First-principles data

In the lab, FePt (P4/mmm) shows a net moment of 1.7 μB/atom. With LDA, we obtain for fct iron platinum (remark: in its own antiferromagnetic order) a net magnetization of 0.0 μB/atom. With QSGW, we obtain for KAsSe₂ (Cc) (r2SCAN+rVV10 optimized structure) a computed electronic band gap of 3.4 eV. Measurements on CuAlSe2 (I-42d) find a band gap of 2.7 eV. Calculations on chalcopyrite copper aluminum diselenide (geometry optimized with r2SCAN) with an optimally tuned hybrid with spin-orbit coupling yield a computed direct band gap of 2.56 eV. In experiments on CdSe (P63mc), the zone-centre LO phonon is 217 cm⁻¹ (wurtzite). Calculations on wurtzite cadmium selenide (P6₃mc) with revPBE yield a NAC-corrected ω_max at Γ of 185 cm^-1. With vdW-DF3-opt2, we obtain for 1T-zirconium disulfide a computed direct band gap of 1.42 eV. When MnP4 (P-1) is measured, a = 5.861, b = 5.104, c = 5.836 Å (diffraction, on the paper's own axes). With optB86b-vdW, we obtain for 2-manganese tetraphosphide a cell parameter a of 5.106 angstrom, a lattice parameter b of 5.821 angstrom, a length of lattice vector c of 5.854 angstrom, a lattice angle α of 107.28 deg, a unit cell parameter beta of 115.92 deg and a unit cell angle ∠(a, b) of 93.91 deg. With GGA-PBE, we obtain for manganese tungstate (P2/c) a computed direct band gap of 1.48 eV. Calculations on Cs₂CuNbSe₄ (Fddd) (r2SCAN+rVV10 optimized structure) with G0W0@r²SCAN yield a computed electronic band gap of 2.9 eV. Experimentally, SbSeI (Pnma) has a highest zone-centre phonon of 207 cm⁻¹ (film, Raman). Calculations on antimony selenoiodide (Pnma) with rev-vdW-DF2 (remark: without LO-TO splitting) yield a highest optical phonon frequency at Γ of 202 cm^-1. In experiments on V3Sn (Pm-3n), a = 4.94 Å (powder). Calculations on A15 V3Sn (Pm-3n) with optB88-vdW yield a cell parameter a of 4.947 angstrom. In experiments on EuPd2Si2 (I4/mmm), a = 4.24, c = 9.863 Å (300 K, powder X-ray diffraction). With HSE06+D3, we obtain for EuPd₂Si₂ (I4/mmm) a cell parameter a of 4.186 angstrom and a length of lattice vector c of 9.756 angstrom. Measurements on Rb2TeI6 (P4/mnc) find an optical gap of 1.46 eV (300 K, diffuse reflectance). With r²SCAN0, we obtain for rubidium hexaiodotellurate (Fm3̄m) (r2SCAN+rVV10 optimized structure) a computed electronic band gap of 2.4 eV. Measurements on Cr (Im-3m) find a bulk modulus of 160 GPa (bcc). With vdW-DF-cx, we obtain for Cr (Im-3m) a B_0 of 226 GPa. As measured, GeI2 (P-3m1) has a = 4.249, c = 6.833 Å (hexagonal, single crystal). Calculations on CdI2-type germanium diiodide with r²SCANh yield a cell parameter a of 4.264 angstrom and a length of lattice vector c of 7.160 angstrom. With optB86b-vdW, we obtain for NaV₂O₄ (C2/c) a net magnetization of 0.0 μB/atom. When Cs2HgSn3Se8 (P212121) is measured, the volume is 33.20 Å³/atom (293 K, diffraction). Calculations on Cs₂HgSn₃Se₈ (P2₁2₁2₁) with BLYP (remark: it relaxed far from the starting structure) yield a mean atomic volume of 44 Å³/atom.